Calculated properties

Q: What does PBE give for Hf2TiTaSi4 [#47] (at 12 GPa)?
A: The D(E) averaged from about 0.2 eV below to about 0.2 eV above EF is 0.487 states/eV per atom.

Q: What does PBEsol+D3 give for KBaI3 [#127] (remark: doubtful: it includes the strain energy of another functional's geometry)?
A: The formation energy is -1.86 eV atom⁻¹.

Task: estimate the PBEsol result for Zr4PtZn [#12] (+3% uniaxial strain along [100]).
Answer: longest Zr bond length in the first coordination shell 3.839 Å and mean strain normal to the load axis -1.132 %

Task: estimate the rev-vdW-DF2 result for MoSeTe [P63mc].
Answer: V/N 22.8 Å3/atom

Q: What does r2SCAN give for LiBaAs [P-6m2] (+1.2% biaxial strain in the (0001) plane) (remark: doubtful)?
A: The min. optical phonon freq. at Γ (imag. as negative) is 79.78 cm-1.

Task: estimate the PBE result for GeSi5N8 [Pm] (+1.5% uniaxial strain along [010]).
Answer: V/N 11.0 Å3/atom

Task: estimate the r2SCAN+D3(BJ) result for MgSnAs2 [#160] (+0.75% uniaxial strain along [11-20]) (remark: doubtful).
Answer: D(E) averaged from about 0.2 eV below to about 0.2 eV above EF 0.034 states/eV per atom

Task: estimate the r2SCAN result for InGa2AlO6 [#146] (-1.5% uniaxial strain along [0001]).
Answer: hole conductivity effective mass (directional harmonic mean) 1.758 m₀

Task: estimate the PBEsol result for Sn2SiGe3 [#44] (+0.5% biaxial strain in the (001) plane).
Answer: longest Ge bond length in the first coordination shell 2.628 Å and out-of-plane strain ε⊥ for the (001) orientation -0.438 %

Task: estimate the PBE+U result for RbK2Ni2O4 [#63].
Answer: maximum atom-resolved spin moment 1.020 Bohr magnetons

Q: What does MACE-MPA-0 (machine-learned potential) give for LiC [#71] (+2% biaxial strain in the (001) plane)?
A: The min. optical phonon freq. at Γ (imag. as negative) is 264.2 cm-1.

Task: estimate the PET-OMat-S (machine-learned potential) result for Ni2TiO4 [#227].
Answer: arithmetic mean of the Voigt and Reuss shear moduli 74.63 GPa, Hill Young's modulus EH 196.5 GPa, elastic modulus C11 261.2 GPa, elastic modulus C12 137.0 GPa, elastic modulus C44 84.38 GPa and Poisson's ratio from the Hill-averaged bulk and shear moduli 0.316

Q: What does PBE+D3(BJ) give for Sn2WMoS8 [#25]?
A: The a is 3.369 Å, the b-axis lattice constant is 10.65 Å, the lattice parameter c is 6.540 Å, the D_calc is 5.478 g/cm3, the avg. NN distance rNN is 2.436 Å and the shortest center-to-vertex distance in the Mo coordination polyhedron is 2.358 Å.

Task: estimate the PET-MAD-S 1.6 (machine-learned potential) result for Cs2TiWCl6 [#164].
Answer: formation energy -1.53 eV atom⁻¹

Q: What does PBEsol give for Ba2STe [#166] (-1.5% biaxial strain in the (0001) plane)?
A: The E_strained − E_unstrained is 3.172 meV per atom and the average in-plane stress (σxx + σyy)/2 (tensile > 0) is -0.894 GPa.

Q: What does PBEsol give for SrMgSe2 [R-3m] (-2.25% biaxial strain in the (0001) plane)?
A: The a is 4.032 Å, the lattice parameter c is 20.51 Å, the D_calc is 4.657 g/cm3, the avg. NN distance rNN is 2.827 Å, the shortest center-to-vertex distance in the Mg coordination polyhedron is 2.760 Å and the longest Mg bond length in the first coordination shell is 2.760 Å.

Task: estimate the SCAN result for a nanosheet of ZrS2.
Answer: computed min. direct gap 2.042 eV

Task: estimate the PET-OMAD-S (machine-learned potential) result for MgIr2O4 [#227] (+1% biaxial strain in the (001) plane) (remark: without LO-TO splitting).
Answer: highest-frequency Γ mode without LO–TO splitting 598 cm-1

Task: estimate the MACE-MPA-0 (machine-learned potential) result for LiHS [#26] (-2% uniaxial strain along [010]).
Answer: V/N 15.8 Å3/atom
Experimentally, unstrained LiHS (Pmc21) has a volume of 15.81 Å³/atom (diffraction).

Task: estimate the GW (G₀W₀@PBE) result for MgZnSe2 [#156].
Answer: computed energy gap 2.70 eV

Task: estimate the PBEsol result for HfZrS2Se2 [#5] (C2 order with 50% unlike pairs).
Answer: V/N 29.9 Å3/atom

Task: estimate the rSCAN result for a sheet of InGaSe2 (remark: doubtful).
Answer: IP 6.31 eV

Task: estimate the LDA result for HgZnSeTe [#160] (-1% biaxial strain in the (10-10) plane).
Answer: V/N 27.4 Å3/atom

Q: What does r2SCAN+D3(BJ) give for VOCl [Pmmn] (+0.75% biaxial strain in the (001) plane)?
A: The min. optical phonon freq. at Γ (imag. as negative) is -607.4 cm-1.